Simulation summary

Task: estimate the RPBE result for beta-silicon nitride (under biaxial strain of -2.4% in the (0001) plane, other dimensions fixed) (remark: doubtful: it includes the strain energy of another functional's geometry).
Answer: total energy per atom referenced to zero strain 45.06 meV/atom

Q: What does DFT (PBE) give for orthorhombic Pb$_4$SnSeTe$_4$ in Imm2?
A: The E$_{form}$ is -0.4 eV per atom.

Task: estimate the DFT (PBE) result for monoclinic HfPt$_2$Te$_6$ in C2/m (remark: doubtful: it includes the strain energy of another functional's geometry).
Answer: E$_{form}$ -0.4 eV per atom

Task: estimate the PBE+D3(BJ) result for hexagonal hafnium diselenide in P6$_3$/mmc.
Answer: Voigt–Reuss–Hill shear modulus 18.58 GPa, Young's modulus (Voigt–Reuss–Hill average) 48.17 GPa and relative total energy (P21/c phase taken as zero) 67.11 meV/atom

Q: What does DFT (PBEsol) give for trigonal YCuTe$_2$ in P3m1 ((10-10) biaxial strain, ε = +1.2%)?
A: The volume per atom is 27 A^3/atom.

Task: estimate the rSCAN result for monoclinic wolframite scandium niobate ((001) biaxial strain, ε = +2%).
Answer: total energy per atom referenced to zero strain 8.022 meV/atom and mean in-plane stress (negative in compression) 5.659 GPa

Q: What does DFT (PBEsol) give for OsTeSe in Pmn21 (on the lattice of FeTeSe)?
A: The compression modulus is 255 GPa.

Task: estimate the HSE06@PBE result for zinc-blende ZnS (-1% uniaxial deformation along [111]).
Answer: calculated electronic band gap 3.4 eV
Experimentally, unstrained ZnS (sphalerite, F-43m) has a band gap of 3.6 eV (at Γ).

Task: estimate the RPBE result for wurtzite copper(I) chloride in P6$_3$mc (-1.6% uniaxial deformation along [1-100]).
Answer: hole effective mass (harmonic mean over directions) 1.058 mₑ, total energy per atom referenced to zero strain 0.581 meV/atom and σ$_{uniaxial}$ (tensile > 0) -0.461 GPa
In experiments on unstrained CuCl (F-43m), the hole mass is 2 m_e (experimental value from a literature table).

Q: What does PET-OMAD-S (machine-learned potential) give for hexagonal tungsten triselenide in P6/mmm?
A: The volume per atom is 31 A^3/atom.

Task: estimate the MEAM (force field) result for B2 CoFe in Pm-3m (-3% uniaxial strain along [110]) (remark: without LO-TO splitting).
Answer: highest phonon wavenumber at q = 0 (without LO–TO splitting) 296 cm^-1

Task: estimate the GFN1-xTB (tight binding) result for trigonal titanium dioxide in P3$_1$21 (-0.8% uniaxial deformation along [1-100]).
Answer: volume per atom 17 A^3/atom
When unstrained TiO2 (P42/mnm) is measured, the volume is 10.41 Å³/atom (diffraction).

Q: What does DFT (PBE) give for WC-type NbN in P-6m2 (at 12 GPa)?
A: The average DOS within approximately ±0.2 eV of the Fermi level is 0.114 states/eV per atom.

Task: estimate the WC result for CuAu-I-type NiMn.
Answer: average DOS within approximately ±0.2 eV of the Fermi level 0.709 states/eV per atom, average Fermi velocity 3.563 10⁵ m/s, electron spin polarization in an energy window around E$_F$ -58.45 % and maximum spin magnetic moment on a single atom 3.483 μ_B

Q: What does PW91 give for InGaAlP3 in P3m1?
A: The calculated smallest direct gap is 0.951 eV.

Q: What does r2SCAN meta-GGA give for NaCl-type rubidium bromide?
A: The hole effective mass (harmonic mean over directions) is 1.528 mₑ and the temperature of fusion (T$_{fus}$) is 876.1 K.
In experiments on it, the melting point is 693 °C (face-centred cubic).